Simulation summary

HfSiC2 in P63mc by r2SCAN → atomic volume 13 Å³/atom
MgO2Zn in P-1 by rigid-ion Morse (force field) → atomic volume 9 Å³/atom
AlSSeTl in R3m by PBEsol → atomic volume 22 Å³/atom
CoAg3 in Pmm2 by PBE → atomic volume 16 Å³/atom
Cs3TlCl6 in Fm-3m by PBEsol → atomic volume 38 Å³/atom
AgAlO2 in P6_3/mmc, +4.5% isotropic strain within the (0001) plane by PBEsol → atomic volume 12 Å³/atom [observed: unstrained AgAlO2 (P63/mmc): volume = 11.09 Å³/atom (diffraction)]
Ge2SSe in R-3m by LDA → atomic volume 20 Å³/atom
CdO3Sn in R32, -1.6% isotropic strain within the (11-20) plane by PBEsol → atomic volume 13 Å³/atom